Simulation summary

[MACE-MPA-0 (machine-learned potential)] B20 CoSi, Zn dopant on a Co site, 1/16 substitution: substitutional energy = 2.6 eV
[RPBE] CdKSb(100) slab (P4/nmm), 11.9 Å slab: calculated band gap = 0.2 eV
[SCAN] Cd2HgSeTe2(11-20) slab (P3m1), 4.5 Å slab (remark: doubtful: it includes the strain energy of another functional's geometry): surface energy γ = 0.2 J/m2
[HSE06@PBE] HfO4Si(110) slab (F-43m), 11.6 Å slab: VBM depth below vacuum = 6.8 eV
[PBE] rhombohedral In2O3: formation enthalpy = -1.6 eV per atom [experiment: formation enthalpy = -925.92 kJ/mol (α, 298 K)]
[PBE] HfTiMo2Si4 (Pmm2): cell parameter a = 3.029 Å, unit-cell parameter b = 7.935 Å, lattice parameter c = 5.233 Å
[PBE] CdLi2Mn3O8 (R-3m), Mg dopant on a Li site, 1/4 substitution: cell parameter a = 5.807 Å, lattice parameter c = 16.29 Å, average of the 3 shortest interatomic distances from the doping site = 1.976 Å, volumetric strain based on volume per atom = -1.283 %
[r2SCAN] WMoS4 (P-6m2), neutral Mo-on-S antisite (next to 3 Mo), 24-atom cell: net μ_spin per cell = 2 μB, largest on-site spin moment = 2.047 μB
[PBE] ordered Sn0.75Ge0.25O2 (Immm), neutral H at an interstitial site, 24-atom host supercell: maximum atomic displacement in the host lattice = 0.318 Å
[PBE] ZrCS (C2/m), (010) surface, 3.6 Å film (remark: doubtful): near-Fermi-level density of states (DOS, window half-width ≈ 0.4 eV) = 0.314 states/eV per atom
[WC] Ba2NaOsO6 (Fm-3m), neutral H interstitial, 30-atom cell (remark: doubtful): near-Fermi-level density of states (DOS, window half-width ≈ 0.4 eV) = 0.430 states/eV per atom, spin polarization around the Fermi energy = 42.74 %
[MACE-MPA-0 (machine-learned potential)] NiZr2(101) slab (I4/mcm), 8.0 Å slab: surface energy γ = 1.7 J/m2
[r2SCAN] Nb2PdS6, neutral vacant S site (site 2 of 3) in a sheet, 27-atom host supercell (remark: doubtful: the average over energy may be far from the value at the Fermi level itself, and can even change the other way): near-Fermi-level density of states (DOS, window half-width ≈ 0.4 eV) = 0.200 states/eV per atom
[optB88-vdW] N6Nb5Ta (P-6m2): near-Fermi-level density of states (DOS, window half-width ≈ 0.4 eV) = 0.145 states/eV per atom
[LDA] AgCu2Pt(110) slab (Pmm2), 8.8 Å slab (remark: doubtful): near-Fermi-level density of states (DOS, window half-width ≈ 0.2 eV) = 0.409 states/eV per atom
[PBE] Zn2Te3O8 (C2/c) (remark: doubtful: it includes the strain energy of another functional's geometry): formation enthalpy = -1.0 eV per atom [experiment: formation enthalpy = -1722 kJ/mol, or -1.373 eV/atom (powder, 298.15 K, acid-solution calorimetry in 5 N HCl)]
[PBEsol] CuAu-ordered GaAlN2 (P-4m2), neutral Ga vacancy, 32-atom cell: mean radial displacement of the defect's first coordination shell (positive outward) = 0.170 Å, maximum atomic displacement in the host lattice = 0.170 Å
[PBE+D3(BJ)] NbS2Se2W (P-6m2), neutral Nb-on-W antisite, 24-atom host supercell: mean radial displacement of the defect's first coordination shell (positive outward) = 0.029 Å, maximum atomic displacement in the host lattice = 0.032 Å
[optB88-vdW] PtPb4 (Ccce): lowest optical phonon frequency at Γ (imaginary shown as negative) = 27.85 cm-1
[PBEsol] ordered TaAs1.5P0.5(010) slab (Cm), 6.7 Å slab: calculated band gap = 0.0 eV
[PBE+D3] TlGaSeTe (P-3m1), sheet, 3 layers (remark: doubtful): WF = 4.7 eV
[r2SCAN+D3(BJ)] ordered InTe0.5Se0.5 (R3m): volume per atom = 33 A^3/atom
[PBEsol] CO6Si2 (C2), Sb dopant on a Si site, 12.5% Sb-doped: calculated largest eigenvalue gap in the neighborhood of the Fermi level = 3.706 eV, calculated HOMO-LUMO gap = 0.494 eV
[PBE] HfTiN2 (P4/mmm), (110) surface, 10.9 Å film (remark: doubtful: it includes the strain energy of another functional's geometry): surface energy γ = 1.2 J/m2